First-principles data

With SCAN+rVV10, we obtain for MoRu4Al3 in Cmmm (Cmmm order with 42% unlike pairs) a theoretical band gap of 0.0 eV. Calculations on Ti2WS4Se2 in Cm with PBEsol+DMFT yield a largest lasting moment of a d shell in the paramagnet of 0.069 μB, a largest instantaneous moment of a d shell of 1.498 μB and a mass enhancement of the quasiparticles of 1.042. Calculations on Zr2Ge in P4/nmm with PET-MAD-S 1.6 (machine-learned potential) yield a lowest optical phonon at the zone centre (negative if imaginary) of 96.05 cm⁻¹. With r2SCAN+D3(BJ), we obtain for C2HgN2Se2 in P21/c a lattice constant a of 6.115 Å, a lattice constant b of 4.223 Å, a lattice constant c of 11.53 Å, a density of 4.584 g/cm³, a mean distance to the nearest neighbour of 1.541 Å and a β of the conventional cell of 91.97 °. With LAK, we obtain for Cd4GeSiO8 in P2/m (at the lattice parameters of Cd4SnSiO8) an electron effective mass of 0.19 m_e. Calculations on beta-acetonitrile (C2H3N) in Cmc21 (ε_[010] = +1.5%, uniaxial) with r2SCAN+D3(BJ) yield a volume of 10 Å³/atom. Experimentally, unstrained C2H3N (Cmc21) has a volume of 10.74 Å³/atom (206 K, diffraction). With r2SCAN, we obtain for Ca4As2ClI in R3m (R3m-ordered, unlike-pair fraction 20%) an energy relative to the R-3m order with 40% unlike pairs of 181.5 meV/atom. With LDA, we obtain for CsKCdPb in Ama2 (remark: doubtful: it includes the strain energy of another functional's geometry) a formation energy of -0.2 eV/atom.